When Bi2Mo3O12 (P21/c) is calculated with BLYP (remark: it relaxed far from the starting structure), the formation energy is -1.91 eV/atom.
We ran MACE-MPA-0 (a learned potential that was trained on PBE), at its own relaxed structure and not DFT's on Mn2Ta (P63/mmc) and found that its formation energy is -0.23 eV/atom. In the lab, Mn2Ta (P63/mmc) shows a formation enthalpy of -43 kJ/mol (give or take 0.026, by direct synthesis calorimetry).